Calculated properties

[DFT (r2SCAN)] 3C-silicon carbide in F4̄3m, +2% uniaxial strain along [001]: atomic volume = 10.4 Å³ per atom; vs measured: unstrained SiC (F-43m): volume = 10.35 Å³/atom (diffraction)
[DFT (PBE)] Al₃Pt₂ in P6₃/mmc: atomic volume = 17.4 Å³ per atom
[DFT-LDA] CdCoB₂ in Amm2, at 2.5 GPa: atomic volume = 10.4 Å³ per atom
[PET-OMat-S (machine-learned potential)] W₅TaN₆ in Cm: atomic volume = 10.5 Å³ per atom
[DFT (PBEsol)] Ga₂In₂P₂SbAs in P1: atomic volume = 25.4 Å³ per atom
[GFN1-xTB (tight binding)] Ga3Al3P5Sb in P3m1: atomic volume = 22.6 Å³ per atom
[PET-MAD-S 1.6+D3(BJ) (machine-learned potential)] rutile magnesium fluoride, -1% biaxial strain in the (001) plane: atomic volume = 10.6 Å³ per atom; vs measured: unstrained MgF2 (P42/mnm): volume = 10.88 Å³/atom (diffraction)
[DFT (PBEsol)] LiInO in P4/mmm: atomic volume = 13.2 Å³ per atom
[DFT (r2SCAN)] SiO2 in P6222, -1% biaxial strain in the (10-10) plane: atomic volume = 13.5 Å³ per atom; vs measured: unstrained SiO2 (P6222): volume = 13.23 Å³/atom (diffraction)
[DFT (PBEsol)] CuCo₇Nb₄ in P2/m, +0.5% uniaxial strain along [001]: atomic volume = 12.4 Å³ per atom
[DFT (PBEsol)] Sc2Hf5ZrN2 in Amm2, -1.5% biaxial strain in the (100) plane: atomic volume = 17.7 Å³ per atom
[DFT (PBE)] Sn₂GeTe₃ in P3̄m1: atomic volume = 31.0 Å³ per atom
[DFT-LDA] tantalum ditelluride in P6₃/mmc: atomic volume = 25.2 Å³ per atom; vs measured: TaTe2 (C2/m): volume = 26.32 Å³/atom (diffraction)
[PET-OMat-S (machine-learned potential)] LiZnPO4 in I-4: atomic volume = 12.3 Å³ per atom; vs measured: LiZnPO4 (Cc): volume = 11.97 Å³/atom (diffraction)
[BLYP+D3(BJ)] Ag₇CuO₄ in R3̄m, -2% biaxial strain in the (10-10) plane: atomic volume = 17.3 Å³ per atom
[DFT (PBE)] Li₅PS₄Cl₂ in Amm2, -1.5% uniaxial strain along [010]: atomic volume = 18.8 Å³ per atom